First-principles data

At the HSE12s level, hexagonal SnPtCa (No. 189) shows a theoretical Eg of 0.00 eV.
At the r2SCAN level, the (100) surface of HfZrTi2As2 (I4mm) (7.5 Å film) shows a surface formation energy of 1.99 J m-2.
At the PBEsol level, tetragonal Sn₂Nb₂ZrHf (No. 107) shows an enthalpy of formation of -0.41 eV/atom.
At the HSE06 level, the (100) face of tetragonal NiK₃O₂ (No. 136) (d_slab = 6.0 Å) shows a magnetization M of 0.17 Bohr magnetons per atom.
According to r2SCAN, a neutral P vacancy (next to 4 Ga) in Ga5AlN4P2 (P3) (36-atom cell, from the pure elements) has a formation enthalpy of 2.64 eV.
According to HSE06, orthorhombic In₂RhS₄ (No. 74) has a density of states within about 0.4 eV of the Fermi energy of 0.218 states/eV per atom.
According to HSE06, monoclinic Au₇Pd₂Ca₃ (No. 12) (remark: doubtful: it includes the strain energy of another functional's geometry) has an enthalpy of formation of -0.59 eV/atom.
At the r2SCAN+rVV10 level, triclinic NiAl₅Ca₄O₁₃ (No. 1) (distant pair) (remark: doubtful: the cell, or its vacuum, may be too small for this result) shows a binding energy Eb of the defect pair (negative for attraction) of -0.008 eV.
At the HSE06 level, a neutral vacancy on the hafnium sublattice (V_Hf) (site 2 of 2) in monoclinic Nb₂Hf₄C₃N₃ (No. 10) (24 atoms per supercell) shows a density of states within about 0.4 eV of the Fermi energy of 0.176 states/eV per atom.
According to PBEsol, the (010) face of orthorhombic SnAg₂Se₃ (No. 43) (d_slab = 6.4 Å) has a conduction band minimum below the vacuum level of 5.13 eV.
At the r2SCAN level, inverse Heusler CoFe₂Si shows a magnetization M of 1.32 Bohr magnetons per atom. In the lab, it shows a saturation moment per atom of 1.22 μB (polycrystal, 5 K, SQUID magnetometry at 5 T).
According to mBEEF, the (110) surface of ZrTiMoPd (F-43m) (9.1 Å film) has a density of states within about 0.2 eV of the Fermi energy of 0.782 states/eV per atom.